First-principles data

Calculations on K2PbAs2O7 (space group R32) with r2SCAN shifted to the HSE06 gap yield a direct absorption onset at α = 1 μm⁻¹ of 4.55 eV, a calculated offset of the absorption onset above the band gap of 0.03 eV, a direct absorption onset at α = 10 μm⁻¹ of 5.11 eV, a linear absorption coefficient (direct transitions, 589 nm) of 0.00 per μm and a maximum theoretical PV efficiency for a 0.5-micrometer-thick absorber (direct absorption only) of 0.0 %.
With r²SCAN, we obtain for Mn2ZnAl (space group P4/mmm) a bulk resistivity times mean free path along the axis where the product is largest of 31.0 ×10⁻¹⁶ Ω m².
With r²SCAN, we obtain for La3ZnIn3 (space group C2/m) a Zn–In nearest-neighbor distance of 2.76 angstrom, an In–In nearest-neighbor distance of 2.93 angstrom and a La–In nearest-neighbor distance of 3.34 angstrom.
With r²SCAN, we obtain for MgPdCu (space group Cm) a cell volume per atom of 14.4 Å3/atom.
Calculations on ZrPt (space group Cmcm) with r²SCAN yield a bulk resistivity times mean free path along the axis where the product is largest of 22.8 ×10⁻¹⁶ Ω m².
With r2SCAN+U shifted to the HSE06 gap, we obtain for K3Mn(CO3)(PO4) (space group P21/m) a direct absorption onset at α = 1 μm⁻¹ of 6.27 eV, a calculated offset of the absorption onset above the band gap of 1.16 eV, a direct absorption onset at α = 10 μm⁻¹ of 7.35 eV, a linear absorption coefficient (direct transitions, 589 nm) of 0.00 per μm and a maximum theoretical PV efficiency for a 0.5-micrometer-thick absorber (direct absorption only) of 0.0 %.
With r²SCAN, we obtain for LiSr2Pt4Si3 (space group P-4m2) a hyperbolic bandwidth of 0.00 eV and an interband ε2 averaged over 800–2500 nm of 35.
Calculations on Cu4SnSb (space group F-43m) with r²SCAN yield a formation energy from the elements of 0.16 eV/atom.
Calculations on AcNiPuO6 (space group P312) with r2SCAN+U yield a hole effective mass in the ab plane of 3.6 m₀ and a hole effective mass along the c axis of 15 m₀.
Calculations on C14H10ClNO2 (space group P-1) with HSE yield a calculated band-gap energy of 4.71 eV.
Calculations on strontia (SrO) (space group P63/mmc) with r²SCAN yield a formation energy from the elements of -2.88 eV/atom. As measured, SrO (Fm-3m) has a formation enthalpy of -592 kJ/mol, or -3.068 eV/atom (298 K, Kubaschewski thermochemical tables).
Calculations on C13H9CoNO5 (space group Imma) with HSE yield a calculated smallest valence-to-conduction band separation at the same k-point of 3.15 eV.
With r2SCAN+rVV10, we obtain for Tl3PmAc2S6 (space group C2/m) a Pm–S nearest-neighbor distance of 2.84 angstrom, an Ac–S nearest-neighbor distance of 2.98 angstrom and a Tl–S nearest-neighbor distance of 3.21 angstrom.
Calculations on La4Ru2Sn (space group Cc) with r²SCAN yield a mean Bader effective charge QB of La of 1.11 e, a mean Bader effective charge QB of Ru of -1.60 e and a mean Bader effective charge QB of Sn of -1.25 e.
With HSE, we obtain for BiCdIrO6 (space group P-31c) a max abs(m) in Ir atomic spheres of 0.97 μ_B.
Calculations on ScHf2P (space group Cmcm) with r²SCAN yield a density of states at the Fermi level with spin-orbit coupling of 0.51 per eV per atom and a cohesive energy including spin-orbit coupling of 5.69 eV/atom.
With r²SCAN, we obtain for ScTi2Ni9 (space group P4/mmm) a bulk resistivity times mean free path along the axis where the product is largest of 22.7 ×10⁻¹⁶ Ω m².
With r2SCAN+rVV10, we obtain for MnRhTe4 (space group P2/m) a mean Bader effective charge QB of Mn of 0.82 e, a mean Bader effective charge QB of Rh of -0.18 e and a mean Bader effective charge QB of Te of -0.16 e.
With r²SCAN, we obtain for Mo3Zn3N (space group Fd-3m) (remark: metallic, and in good metals electrons carry most of the heat) a B/G of 1.88, a compressional wave velocity of 6.55 km s⁻¹, a transverse sound velocity of 3.65 km s⁻¹, an average sound velocity of 4.07 km s⁻¹, a T_Debye of 519 K and an amorphous limit of the lattice thermal conductivity of 1.4 W/mK.
Calculations on BaCoSi2 (space group R-3m) with r²SCAN yield an interband ε2 at 0.5 eV of 35, an interband ε2 at 0.75 eV of 44, an interband ε2 at 1 eV of 22, an interband ε2 at 1.25 eV of 18, an interband ε2 at 1.5 eV of 18 and an interband ε2 at 2 eV of 8.2.
With r²SCAN, we obtain for CaLaAu4 (space group I-4m2) an interband ε2 at 3 eV of 5.8 and an interband ε2 at 5 eV of 7.2.
Calculations on ordered TiI1.5Cl0.5 (space group Pmn21) with r2SCAN+U+rVV10 shifted to the HSE06 gap yield a calculated offset of the absorption onset above the band gap of 0.14 eV, a direct absorption onset at α = 10 μm⁻¹ of 4.45 eV, a linear absorption coefficient (direct transitions, 589 nm) of 0.00 per μm and a maximum theoretical PV efficiency for a 0.5-micrometer-thick absorber (direct absorption only) of 8.2 %.
With r²SCAN, we obtain for HfMoFe4 (space group F-43m) an interband ε2 at 3 eV of 18 and an interband ε2 at 5 eV of 9.1.
Calculations on Co2HAsO6 (space group P1) with HSE yield a calculated band-gap energy of 2.56 eV.